orthorhombic TiSbO$_{2}$ (Cmc2$_{1}$) by r²SCAN+U+rVV10 → volume 15 Å³/atom
MgSe (P4/nmm) by r²SCAN+rVV10 → volume 24 Å³/atom
cubic bismuth iron oxide (BiFeO$_{3}$) (P2$_{1}$3) by r²SCAN+U → volume 13 Å³/atom; vs expt.: BiFeO3 (R3c): volume 12.36 Å³/atom (296 K, diffraction)
triclinic Au$_{2}$GeMoO$_{6}$ (P$\bar{1}$) by r2SCAN → volume 15 Å³/atom
Cu2MgO4 (P2/c), no spin by r2SCAN → volume 11 Å³/atom
orthorhombic MgNiFeSnSe$_{4}$ (Pmm2) by HSE06+D3 → volume 22 Å³/atom
Mn2Al2O7 (P-1) by r2SCAN → volume 9 Å³/atom
tetragonal GaTiPN$_{4}$ (I$\bar{4}$) by r2SCAN → volume 12 Å³/atom
orthorhombic indium tantalum oxide (In$_{2}$Ta$_{2}$O$_{5}$) (Imm2) by r2SCAN → volume 17 Å³/atom
triclinic YIF$_{8}$ (P1) by r²SCAN+rVV10 → volume 19 Å³/atom
LiCo2Al (I4/mmm) by r2SCAN → volume 12 Å³/atom
tetragonal yttrium platinum chromium oxide (YPtCrO$_{5}$) (I4/mmm) by r²SCAN+U → volume 15 Å³/atom
trigonal strontium scandium oxide (Sr$_{4}$ScO$_{5}$) (P$\bar{3}$m1) by r2SCAN → volume 16 Å³/atom
Sr3CoNbN4 (P-1) by r2SCAN → volume 20 Å³/atom
orthorhombic ZnSnSiO$_{5}$ (Cmme) by r²SCAN+rVV10 → volume 12 Å³/atom
trigonal Ga$_{4}$As$_{2}$O$_{9}$ (P321) by r²SCAN+rVV10 → volume 12 Å³/atom